Simulation summary

Within PBE, Li2BaIr3 in P6/mmm is found to have a V/N of 17.9 Å^3/atom.

rhombohedral ScOI in R-3m was studied in HSE06+D3, where its V/N equals 19.4 Å^3/atom.

orthorhombic KCl3 in Pbca was studied in r²SCAN+rVV10, where its V/N equals 27.8 Å^3/atom.

triclinic Y2Ti5N8 in P-1 was studied in r²SCAN, where its V/N equals 11.5 Å^3/atom.

BaSb2F12 in P-1 was studied in r²SCAN+rVV10, where its V/N equals 13.9 Å^3/atom.

ReGa in P3m1 was studied in r²SCAN, where its V/N equals 15.1 Å^3/atom.

Within r²SCAN, KHg2-type SrAl2 is found to have a V/N of 25.1 Å^3/atom.

monoclinic Na2Be2O3 in P21/c was studied in r²SCAN, where its V/N equals 8.9 Å^3/atom.

trigonal Hg2Ti5N4 in P-3m1 was studied in r²SCAN, where its V/N equals 12.2 Å^3/atom.

monoclinic Ni3RhAs8 in P2/m was studied in r²SCAN, where its V/N equals 16.6 Å^3/atom.

tetragonal KAuF4 in I4/mcm was studied in r²SCAN, where its V/N equals 17.0 Å^3/atom. Measurements on it find a volume of 17.01 Å³/atom (diffraction).

Within r²SCAN, orthorhombic Gd2Ru2Al in Cmce is found to have a V/N of 20.4 Å^3/atom.

trigonal Na3Y2Th in P-3m1 was studied in r²SCAN, where its V/N equals 34.4 Å^3/atom.

Li2TeO4 in P2/c was studied in r²SCAN, where its V/N equals 10.8 Å^3/atom. In experiments on Li2TeO4 (P4122), the volume is 10.82 Å³/atom (diffraction).

monoclinic Ca2SmRh2 in C2/m was studied in PBEsol, where its V/N equals 24.1 Å^3/atom.

tetragonal CsRh2Pb2 in I4/mmm was studied in PBE, where its V/N equals 30.0 Å^3/atom.

Within r²SCAN, tetragonal LuCr2Si2 in I4/mmm is found to have a V/N of 16.2 Å^3/atom.

rhombohedral CuZnS2 in R3m was studied in r²SCAN, where its V/N equals 18.4 Å^3/atom.

Within r²SCAN+rVV10, K2Si4O9 in C2 is found to have a V/N of 15.7 Å^3/atom. As measured, K2Si4O9 (P63/m) has a volume of 12.00 Å³/atom (diffraction).

trigonal KCoS2 in P-3m1 was studied in r²SCAN+rVV10, where its V/N equals 18.2 Å^3/atom.

Within r²SCAN, cubic LiPtInGa in F-43m is found to have a V/N of 16.0 Å^3/atom.

Within r²SCAN+rVV10, orthorhombic Na2CaCl4 in Pbam is found to have a V/N of 24.2 Å^3/atom.

tetragonal CsOsSn4 in I4/mcm was studied in PBE, where its V/N equals 32.9 Å^3/atom.

Within r²SCAN, BaTa2O3(AsO4)2 in Cm is found to have a V/N of 15.5 Å^3/atom.

Within r²SCAN, tetragonal ordered TcAlGe0.5Si0.5 in P4mm is found to have a V/N of 13.8 Å^3/atom.

cubic Gd2Ir6C in Fm-3m was studied in r²SCAN, where its V/N equals 15.4 Å^3/atom.

trigonal Li2EuTe2 in P-3m1 was studied in r²SCAN+rVV10, where its V/N equals 27.6 Å^3/atom.

rhombohedral ScAlF6 in R-3 was studied in r²SCAN+rVV10, where its V/N equals 12.2 Å^3/atom.

Within r²SCAN, Gd2RuPd in Amm2 is found to have a V/N of 21.7 Å^3/atom.

Within r²SCAN, orthorhombic MoAl6 in Cmcm is found to have a V/N of 16.6 Å^3/atom.

monoclinic Sc2SeS2 in C2/m was studied in r²SCAN+D4, where its V/N equals 22.0 Å^3/atom.

K2ZnH4 in Fddd was studied in r²SCAN+rVV10, where its V/N equals 17.2 Å^3/atom.